First-principles data

According to DFT (LDA), 3R-tungsten disulfide in R3m, rhombohedral has a calculated largest gap near E_F of 0.846 eV and a calculated ε(lowest unoccupied) − ε(highest occupied) of 0.846 eV. When it is measured, the optical gap is 2.07 eV (3R).

According to DFT (r2SCAN), As substituting for Se in a sheet of GaSe (25% As) has a calculated largest gap near E_F of 1.387 eV and a calculated ε(lowest unoccupied) − ε(highest occupied) of 0.000 eV.

According to DFT (PBE), strontium titanate (SrTiO3) in Cm, monoclinic (with +0.75% equibiaxial strain applied parallel to (11-20)) has a calculated largest gap near E_F of 2.173 eV and a calculated ε(lowest unoccupied) − ε(highest occupied) of 2.173 eV. As measured, unstrained SrTiO3 (perovskite) has a band gap of 3.2 eV (approximate value).

According to PBE+D3(BJ), a neutral Mg-site vacancy in rutile magnesium fluoride in P42/mnm, tetragonal (24-atom simulation cell) has a calculated largest gap near E_F of 7.047 eV and a calculated ε(lowest unoccupied) − ε(highest occupied) of 0.000 eV. In the lab, undoped MgF2 (P42/mnm) shows an optical gap of 11.8 eV (single crystal).

At the mBJ level, Cd2ZnTe3 in I-4m2, tetragonal shows a calculated largest gap near E_F of 1.956 eV and a calculated ε(lowest unoccupied) − ε(highest occupied) of 1.956 eV.

According to PW91, gallium phosphide (GaP) in I-4m2, tetragonal (with +1.5% equibiaxial strain applied parallel to (001)) has a calculated largest gap near E_F of 1.500 eV and a calculated ε(lowest unoccupied) − ε(highest occupied) of 1.500 eV. Experiment gives unstrained GaP (phase not stated) a band gap of 2.25 eV (298 K, from conductivity slope or optical absorption edge, not stated which).

According to B3LYP, cubic magnesium germanide has a calculated largest gap near E_F of 1.279 eV and a calculated ε(lowest unoccupied) − ε(highest occupied) of 1.279 eV. In the lab, Mg2Ge (Fm-3m) shows a band gap of 0.57 eV (0 K, indirect).

At the HSE06@PBE level, Rb substituting for K in ordered K0.5Na0.5MgF3 in P4/mmm, tetragonal (1 in every 4 substituted) shows a calculated largest gap near E_F of 8.806 eV and a calculated ε(lowest unoccupied) − ε(highest occupied) of 8.806 eV.

According to DFT (PBEsol), S substituting for N (site 2 of 2) in β-Ge3N4 in P63/m (6.25% S) (remark: doubtful) has a calculated largest gap near E_F of 1.244 eV.

At the HSE06@PBE level, ordered Mg0.4Cd0.6Te in Cm, monoclinic shows a calculated largest gap near E_F of 1.931 eV and a calculated ε(lowest unoccupied) − ε(highest occupied) of 1.931 eV. Measurements on Mg0.4Cd0.6Te (alloy, F-43m) find a band gap of 2.35 eV (film, 5 K).

According to GFN1-xTB (tight binding), substitutional B in silicon (Si) (1 in every 54 substituted) has a calculated largest gap near E_F of 0.485 eV and a calculated ε(lowest unoccupied) − ε(highest occupied) of 0.000 eV. In the lab, undoped Si (diamond cubic, Fd-3m) shows a band gap of 1.12 eV (300 K, absorptance spectroscopy with Tauc analysis).

According to rSCAN, YSc5N6 in P2/m has a calculated largest gap near E_F of 0.346 eV and a calculated ε(lowest unoccupied) − ε(highest occupied) of 0.346 eV.

At the HSE03 level, CaMgF4 in P4/mmm, tetragonal shows a calculated largest gap near E_F of 8.210 eV and a calculated ε(lowest unoccupied) − ε(highest occupied) of 8.210 eV.

At the PBEsol+D3(BJ) level, a neutral Ag vacancy in chalcopyrite AgGaS2 in I-42d (32-atom cell) shows a calculated largest gap near E_F of 1.258 eV and a calculated ε(lowest unoccupied) − ε(highest occupied) of 0.000 eV. Experiment gives undoped AgGaS2 (I-42d) a band gap of 2.7 eV (300 K, thermal gap).

At the vdW-DF-cx level, a neutral Na-site vacancy (13-fold site) in Na2Cu4S3 in C2/m, monoclinic (36-atom simulation cell) shows a calculated largest gap near E_F of 0.210 eV and a calculated ε(lowest unoccupied) − ε(highest occupied) of 0.000 eV.

According to DFT (PBEsol), Zn substituting for Ga (site 1 of 6) in Ga3AlN4 in Cm (8.33% Zn) has a calculated largest gap near E_F of 2.152 eV and a calculated ε(lowest unoccupied) − ε(highest occupied) of 0.000 eV. As measured, Al0.25Ga0.75N (alloy, amorphous) has an optical gap of 4.1 eV (film, from transmission cutoff near 300 nm, UV-visible transmission).